Simulation summary

With LAK, we obtain for Fe<sub>2</sub>InP [P2<sub>1</sub>] a D(E) averaged from about 0.2 eV below to about 0.2 eV above E<sub>F</sub> of 0.398 states/eV per atom, a spin polarization around the Fermi energy of -15.45 % and a largest atomic spin magnetic moment of 2.447 μ_B.
Calculations on HfSnS<sub>2</sub>Se<sub>2</sub> [P3m1] (-2.25% uniaxial strain along [11-20]) with rVV10 yield a ΔE vs. the undeformed cell of 4.343 meV per atom and an axial stress under uniaxial loading (tensile positive) of -2.515 GPa.
With MACE-MPA-0 (machine-learned potential), we obtain for Nb<sub>8</sub>Al<sub>2</sub>C<sub>3</sub>N<sub>3</sub> [P-3m1] (+1.5% uniaxial strain along [0001]) a ΔE vs. the undeformed cell of 1.815 meV per atom and an axial stress under uniaxial loading (tensile positive) of 2.958 GPa.
Calculations on SnTi<sub>2</sub>N<sub>2</sub>O [I4mm] with PBEsol yield a D(E) averaged from about 0.2 eV below to about 0.2 eV above E<sub>F</sub> of 0.333 states/eV per atom.
Calculations on zinc-blende AlP [F-43m] (on the lattice of GaP) with GW (G₀W₀@PBE) yield a calculated E<sub>g</sub>^dir of 4.345 eV. Experiment gives unstrained AlP (zincblende, F-43m) a smallest direct gap of 3.63 eV (4 K, optical).
Calculations on Ba<sub>2</sub>TiPbO<sub>6</sub> [P4/mmm] (at 5 GPa) with PBE yield a calculated band gap of 0.20 eV.
With SevenNet-0 (machine-learned potential), we obtain for Tl<sub>3</sub>SbS<sub>3</sub> [R3m] (+1.5% uniaxial strain along [11-20]) a cell volume per atom of 30.3 Å³/atom.
Calculations on ZrW [Cmmm] (on the lattice of ZrTa) with r2SCAN yield a D(E) averaged from about 0.2 eV below to about 0.2 eV above E<sub>F</sub> of 1.318 states/eV per atom, an average Fermi velocity of 4.677 10⁵ m/s, a polycrystalline shear modulus in the Voigt-Reuss-Hill approximation of 39.56 GPa, an aggregate Young's modulus Y (VRH) of 107.3 GPa, a ν<sub>VRH</sub> of 0.357 and a v<sub>L</sub> (polycrystal) of 3.955 km s⁻¹.
Calculations on Pb4MgS4Se [Cm] with PBEsol yield a ΔH<sub>f</sub> of -0.69 eV/atom.
Calculations on LuInN<sub>2</sub> [P3m1] with GW (G₀W₀@PBE) (remark: doubtful) yield a calculated E<sub>g</sub>^dir of 1.443 eV.
With HSE06, we obtain for InAlPSb [Pmm2] a calculated E<sub>g</sub>^dir of 0.677 eV.
Calculations on ordered Sn<sub>0.5</sub>Si<sub>0.125</sub>Ge<sub>0.375</sub> [P3m1] (+1.5% biaxial strain in the (0001) plane) with HSEsol (remark: doubtful: the step to a band edge, which was taken from another method's bands, may not hold here) yield a calculated band gap of 0.00 eV.
With PBE, we obtain for Pt<sub>3</sub>Cd [Pm-3m] a ΔH<sub>f</sub> of -0.18 eV/atom.
Calculations on Si<sub>7</sub>C [P3m1] (+0.8% uniaxial strain along [11-20]) with PBE yield a DOS at E<sub>F</sub> of 0.086 states/eV per atom, a ΔE vs. the undeformed cell of 0.482 meV per atom and an axial stress under uniaxial loading (tensile positive) of 1.092 GPa.
Calculations on cuprite (Cu<sub>2</sub>O) (at 6 GPa) with rigid-ion Morse (force field) yield a cell volume per atom of 12.4 Å³/atom. Measurements on Cu2O (Pn-3m) at ambient pressure find a volume of 12.96 Å³/atom (diffraction).
With PET-OMat-S (machine-learned potential), we obtain for NiPdSi<sub>2</sub> [Pmc2<sub>1</sub>] a cell volume per atom of 13.5 Å³/atom.
With r2SCAN, we obtain for rhombohedral perovskite GaLaO<sub>3</sub> (+1.2% biaxial strain in the (0001) plane) (remark: without LO-TO splitting) a top zone-centre optical mode of 695 cm^-1.
With PBE+D3(BJ), we obtain for TaWSe<sub>2</sub>Te<sub>2</sub> [P-6m2] a D(E) averaged from about 0.2 eV below to about 0.2 eV above E<sub>F</sub> of 0.832 states/eV per atom.
Calculations on Pb<sub>2</sub>Ti<sub>2</sub>P<sub>3</sub>F<sub>3</sub> [Pmmm] with PBE yield a D(E) averaged from about 0.2 eV below to about 0.2 eV above E<sub>F</sub> of 0.460 states/eV per atom.
Calculations on MnTe<sub>2</sub> [Pa-3] (on the lattice of RuTe2) with PBEsol yield a magnetic moment per atom of 0.87 Bohr magnetons per atom.
Calculations on LaLuAl2O6 [Imm2] (-1% biaxial strain in the (100) plane) with MACE-MPA-0 (machine-learned potential) yield a ΔE vs. the undeformed cell of 2.806 meV per atom and a direction-averaged in-plane stress σ<sub>ip</sub> (positive for tension) of -4.269 GPa.
With PBE, we obtain for AgCdN [P6<sub>3</sub>/mmc] a ΔH<sub>f</sub> of 0.90 eV/atom.
With LDA, we obtain for InGaAl2O6 [Cm] (+1.5% biaxial strain in the (010) plane, other dimensions held) (remark: doubtful) a hole effective mass (harmonic mean over directions) of 3.106 mₑ.
Calculations on MgZnHfSnO<sub>6</sub> [R3] (+1.2% uniaxial strain along [0001]) with SCAN yield a ΔE vs. the undeformed cell of 0.990 meV per atom and an axial stress under uniaxial loading (tensile positive) of 2.611 GPa.